DFT results

YRu2NiGa4 (space group R-3m), on the lattice of YCo2NiGa4; r²SCAN; DOS near EF (about ±0.2 eV) 0.453 states/eV per atom; Hill shear modulus 66.93 GPa; E_VRH 178.0 GPa; C11 325.7 GPa; C12 151.0 GPa; C13 130.0 GPa
NbNi5 (space group C2/m); r²SCAN; average volume per atom 11.5 A^3/atom
Ti7Te (space group Fm-3m); HSE; DOS near EF (about ±0.2 eV) 0.931 states/eV per atom
CoPd3 (space group R-3m), at 15 GPa; LDA; magnetic moment per atom 0.70 μ_B/atom; vs experiment: CoPd3 (alloy, Fm-3m) at ambient pressure: saturation moment per atom = 0.85 μB (magnetic induction)